L10 NiFe (P4/mmm), +3% biaxial strain in the (100) plane, other dimensions held; PBE; D(E) averaged from about 0.2 eV below to about 0.2 eV above E_F: 0.649 states/eV per atom; average v_F: 4.617 10⁵ m/s; spin polarisation in the vicinity of the Fermi level: -41.69 %; highest spin moment of any atom: 2.634 μB [expt.: unstrained Fe0.5Ni0.5 (alloy, Fm-3m): ordered moment = 2.54 μB (single crystal, for Fe, 300 K, disordered, neutron scattering)]
ordered NbS0.75Se1.25 (P3m1), (0001) plane strained biaxially by -1.5%; GFN1-xTB (tight binding) (remark: doubtful: the average over energy may be far from the value at the Fermi level itself, and can even change the other way); D(E) averaged from about 0.4 eV below to about 0.4 eV above E_F: 1.035 states/eV per atom
tantalum carbide (F-43m); PBEsol; crystallographic density D_x: 11.63 g/cm³; average nearest-neighbor distance: 2.076 angstrom; unit-cell parameter a: 4.795 angstrom; average nearest-neighbor distance at the 4-coordinate Ta site: 2.076 angstrom [expt.: TaC (NaCl type, Fm-3m): density = 14.5 g/cm³ (X-ray density)]
rock-salt ZrN (Fm-3m); revPBE; C44: 119.8 GPa; isotropic Poisson ratio (VRH): 0.246; longitudinal wave speed c_L in a polycrystal: 7.847 km s⁻¹; isotropic aggregate V_S: 4.554 km s⁻¹; Debye temperature (elastic): 652.9 K [expt.: C44 = 138 GPa (rock salt), Poisson's ratio = 0.25, Debye temperature = 515 K (B1, calorimetric, computed per mole of metal atoms only, low-temperature specific heat)]
NiW (R-3m), cell parameters taken from NiFe; PBE; D(E) averaged from about 0.2 eV below to about 0.2 eV above E_F: 0.897 states/eV per atom; average v_F: 5.141 10⁵ m/s; highest spin moment of any atom: 0.000 μB
titanium aluminide (P-6m2); PBE; volume: 17 Å3/atom
Zn2SnGeO6 (R3); PBE (remark: without LO-TO splitting); highest-frequency Γ mode without LO–TO splitting: 662 1/cm
RuFe3C4 (R3); LDA; calculated minimum direct energy gap: 0.462 eV
lithium scandium tetrafluoride (R-3m), +3% shear, axes [0001] and [1-100]; PBE; average nearest-neighbor distance: 2.113 angstrom; minimum first-shell distance around F: 1.991 angstrom; longest F bond length in the first coordination shell: 2.614 angstrom
D022 VNi3, pressurized to 6 GPa; MACE-MPA-0 (machine-learned potential); volume: 11 Å3/atom [expt.: VNi3 (I4/mmm) at ambient pressure: volume = 11.31 Å³/atom (diffraction)]
CrB-type YSi (Cmcm), +1.2% biaxial strain in the (100) plane; LDA; calculated VBM–CBM gap: 0.0 eV [expt.: unstrained YSi (Cmcm): band gap = 0 eV (metallic, no gap)]
Na2Au2PbGe (Cm), (001) plane strained biaxially by +4.5%; PBE; unit-cell parameter a: 11.36 angstrom; unit-cell edge length b: 4.838 angstrom; c-axis lattice parameter: 7.746 angstrom; crystallographic density D_x: 8.063 g/cm³; average nearest-neighbor distance: 2.835 angstrom; minimum first-shell distance around Pb: 2.914 angstrom